DFT results

Formula & Space group & System & Functional & Remark & Result & experimental value \\
\hline
hexagonal LaAs & P6_3/mmc, hexagonal & NiAs-type starting geometry & MACE-MPA-0 (machine-learned potential) & - & cell volume per atom 30.0 Å3/atom & LaAs (Fm-3m): volume 28.72 Å³/atom (diffraction) \\
B2 RuSi & - & -3% [001] uniaxial strain & RPBE & - & cell volume per atom 12.6 Å3/atom & - \\
trigonal Zn3CdO4 & P3m1, trigonal & - & LDA (VWN) & - & calculated minimum vertical band gap 0.151 eV & Zn3CdO4 (alloy, P63mc): band gap 2.46 eV (film, near-band-edge luminescence) \\
trigonal ScInCu2O4 & P-3m1, trigonal & - & DFT (PBE) & doubtful & harmonic average of the effective mass of holes over crystal directions 2.915 mₑ & - \\
orthorhombic Ni2Pt & Cmcm, orthorhombic & - & r2SCAN meta-GGA & doubtful: it includes the strain energy of another functional's geometry & E − E(I4/mmm ordering) -38.73 meV atom⁻¹ & - \\
trigonal Be2CaCS & P3m1, trigonal & ε_biax = +3.6% in the (0001) plane & revPBE & - & E_strain 19.74 meV atom⁻¹; half-trace of the in-plane stress tensor (compression negative) 6.474 GPa & - \\
monoclinic AlGaN2 & Cm, monoclinic & - & PET-MAD-S 1.6 (machine-learned potential) & - & formation energy from the elements -1.16 eV/atom & - \\
cubic Al4SbP3 & P-43m, cubic & +2% [001] uniaxial strain & HSE06@PBE & - & calculated minimum vertical band gap 1.184 eV & - \\
orthorhombic MoTiN2 & Pmma, orthorhombic & - & r2SCAN meta-GGA & - & calculated energy band gap 0.00 eV & - \\
V3W6Co3C2 & Imm2 & - & DFT (PBE) & - & formation energy from the elements -0.13 eV/atom & - \\
hexagonal Pb3Zn & P6_3/mmc, hexagonal & - & PBEsol+D3(BJ) & - & average DOS within approximately ±0.2 eV of the Fermi level 0.502 states/eV per atom & - \\
trigonal Zn3CdTe4 & P3m1, trigonal & - & DFT (PBEsol) & - & harmonic average of the effective mass of holes over crystal directions 0.227 mₑ & - \\